{"compound": "Cu1 Ni2", "space_group": "P3̄m1", "method": "r²SCAN-L", "magnetic moment per atom [Bohr magnetons per atom]": 0.34}
{"compound": "Nb2 Se3", "space_group": "P2₁/m", "method": "GFN1-xTB (tight binding)", "near-Fermi-level density of states (DOS, window half-width ≈ 0.2 eV) [states/eV per atom]": 0.997}
{"compound": "Ag3 Au1 Cd2 O8", "space_group": "P1̄", "system": "-3.6% biaxial strain in (010), no Poisson relaxation", "method": "r2SCAN", "remark": "doubtful", "effective mass of electrons [mₑ]": 2.15}
{"compound": "F6 Ge1 Sr1", "space_group": "R3̄", "method": "PBEsol", "remark": "doubtful", "directional harmonic mean hole mass ⟨1/mh*⟩⁻¹ [mₑ]": 6.446}
{"compound": "GeBi2Te4", "space_group": "I-4m2", "experiment": "GeBi2Te4 (R-3m): band gap 0.18 eV", "method": "WC", "calculated bandgap energy [eV]": 0.00}
{"compound": "Ca1 O3 Zn2", "space_group": "Immm", "method": "PBEsol", "ΔHf [eV atom⁻¹]": -1.88}
{"compound": "Ag5 Mg4 Zr1", "space_group": "P4/mmm", "system": "-0.5% isotropic strain within the (110) plane", "method": "SevenNet-0 (machine-learned potential)", "cell volume per atom [Å³ per atom]": 18.9}
{"compound": "NbMn2Te6", "space_group": "C2/m", "system": "+0.8% biaxial strain in the (010) plane", "method": "rVV10", "maximum first-shell bond length around manganese [Å]": 2.750, "out-of-plane strain ε⊥ for the (010) orientation [%]": -0.244}
{"compound": "Rb3 Ta1 Te4", "space_group": "I4̄3m", "method": "SCAN", "directional harmonic mean hole mass ⟨1/mh*⟩⁻¹ [mₑ]": 0.844}
{"compound": "Al7 N2 P5", "space_group": "I4̄m2", "method": "LAK", "cell volume per atom [Å³ per atom]": 17.2}
{"compound": "Nb7Ru", "space_group": "I4/mmm", "method": "HISS", "near-Fermi-level density of states (DOS, window half-width ≈ 0.2 eV) [states/eV per atom]": 0.672}
{"compound": "O6 Sb2 Zn1", "space_group": "P3̄1m", "experiment": "O6 Sb2 Zn1 (P42/mnm): volume 11.19 Å³/atom (diffraction)", "method": "LDA", "cell volume per atom [Å³ per atom]": 11.1}
{"compound": "Sr3 Tl1", "space_group": "P4/mmm", "method": "PET-OMat-S (machine-learned potential)", "ΔHf [eV atom⁻¹]": -0.23}
{"compound": "Fe1 Mn1 O7 Sr3", "space_group": "Cmcm", "method": "PBEsol", "remark": "not the ground state", "cell volume per atom [Å³ per atom]": 12.0}
{"compound": "S1 Se5 Sn3", "space_group": "Cm", "method": "r²SCAN+rVV10", "remark": "doubtful", "directional harmonic mean hole mass ⟨1/mh*⟩⁻¹ [mₑ]": 0.463}
{"compound": "Bi1 F1 O1", "space_group": "R3̄m", "method": "MACE-MPA-0 (machine-learned potential)", "elastic modulus C44 [GPa]": 26.19, "ν (Hill average)": 0.270, "polycrystalline P-wave velocity [km s⁻¹]": 3.282, "isotropic aggregate VS [km s⁻¹]": 1.842, "elastic-constant Debye temperature TD [K]": 241.4}